DFT results

Experimentally, LiCl (Fm-3m) at ambient pressure has a volume of 17.00 Å³/atom (diffraction).
Task: estimate the r2SCAN meta-GGA result for rock-salt LiCl (space group Fm-3m) (at 12 GPa).
Answer: atomic volume 13.4 Å³/atom

Experimentally, CoFe (Pm-3m) at ambient pressure has a volume of 11.66 Å³/atom (diffraction).
Q: What does DFT-LDA give for alpha′-CoFe (under 1.5 GPa pressure)?
A: The atomic volume is 10.5 Å³/atom.

Q: What does GFN1-xTB (tight binding) give for trigonal Pt3ReSSe7 (space group P3m1)?
A: The atomic volume is 18.2 Å³/atom.

Task: estimate the rev-vdW-DF2 result for trigonal MoSTe3W (space group P3m1) ((0001)-plane biaxial strain: -1.2%).
Answer: atomic volume 22.8 Å³/atom

In experiments on unstrained Al2C2Mg (P-3m1), the volume is 11.49 Å³/atom (298 K, diffraction).
Q: What does PET-OMat-S (machine-learned potential) give for T2-Al2C2Mg ((11-20)-plane biaxial strain: -1.6%)?
A: The atomic volume is 11.2 Å³/atom.

Q: What does DFT (PBE) give for tetragonal MoSi8VW2 (space group P4/mmm)?
A: The atomic volume is 13.4 Å³/atom.

As measured, Ta2C (P-3m1) has a volume of 13.77 Å³/atom (293 K, diffraction).
Task: estimate the DFT (PBE) result for Ta2C (space group R-3m).
Answer: atomic volume 13.9 Å³/atom

Experiment gives SnSe (Fm-3m) a volume of 27.27 Å³/atom (diffraction).
Task: estimate the SevenNet-0 (machine-learned potential) result for rock-salt stannous selenide (space group Fm-3m).
Answer: atomic volume 27.8 Å³/atom